{"compound": "Ca2Bi", "space_group": "I4/mmm", "method": "r2SCAN+rVV10", "energy of formation [eV per atom]": -0.94}
{"compound": "BiVO4", "space_group": "P2_1/m", "method": "PBE", "density [g/cm³]": 6.38, "energy above competing phases [meV/atom]": 103, "cohesive energy [eV/atom]": 5.28, "expt.": "BiVO4 (pucherite, Pbcn): density 6.57 g/cm³"}
{"compound": "Li2RhAl", "space_group": "F-43m", "method": "PBE", "net moment [μB per atom]": 0.00}
{"compound": "SrNi2AsP", "space_group": "P4/nmm", "method": "r2SCAN", "shear modulus [GPa]": 37, "Young's modulus [GPa]": 96}
{"compound": "K2PdBr4", "space_group": "P4/mmm", "method": "r2SCAN", "theoretical band gap [eV]": 1.43, "expt.": "optical gap 1.82 eV (single crystal, 8 K, optical absorption)"}
{"compound": "Ta2Rh6B", "space_group": "Fm-3m", "method": "r2SCAN", "theoretical band gap [eV]": 0.00}
{"compound": "Cs2NbClF6", "space_group": "Fmm2", "method": "r2SCAN+rVV10", "energy of formation [eV per atom]": -3.17}
{"compound": "MgZrF6", "space_group": "Fm-3m", "method": "DD-r2SCANH with spin-orbit coupling", "excess of the least direct gap over the band gap by DD-r2SCANH [eV]": 0.00}
{"compound": "KV2H7", "space_group": "Amm2", "method": "r2SCAN", "largest atomic moment [μB]": 1.16, "magnetisation [T]": 0.00, "lead of parallel spins over the best other order [meV per magnetic atom]": -243}
{"compound": "NpRh2Sn", "space_group": "Fm-3m", "method": "r2SCAN", "largest atomic moment [μB]": 3.36, "magnetisation [T]": 0.00, "size of the spin polarisation at Fermi level [%]": 0.0, "lead of parallel spins over the best other order [meV per magnetic atom]": -35}
{"compound": "Re2Te3S", "space_group": "P-1", "method": "r2SCAN+rVV10", "volume [Å³ per atom]": 24.2}
{"compound": "RbRu(CN)3", "space_group": "Fm-3m", "method": "r2SCAN+rVV10", "net moment [μB per atom]": 0.00}
{"compound": "NiF3", "space_group": "R-3", "system": "double counting: following, kelvin: 600", "method": "PBEsol+DMFT at 600 K with no U on the anions, paramagnetic", "paramagnet's gap by DMFT [eV]": 1.2, "paramagnet's largest lasting local moment along one axis by DMFT [μB]": 1.8, "largest instantaneous local moment along one axis by DMFT [μB]": 1.85}
{"compound": "Co2Pd5Sn", "space_group": "P4/mmm", "method": "PBE", "volume [Å³ per atom]": 15.0}
{"compound": "GaCr2VO6", "space_group": "R3", "method": "r2SCAN+rVV10", "net moment [μB per atom]": 0.20}
{"compound": "Ta9W2B8", "space_group": "Immm", "method": "PBE", "density [g/cm³]": 14.89, "energy above competing phases [meV/atom]": 6, "cohesive energy [eV/atom]": 8.07, "states at Fermi level [per eV per atom]": 0.25}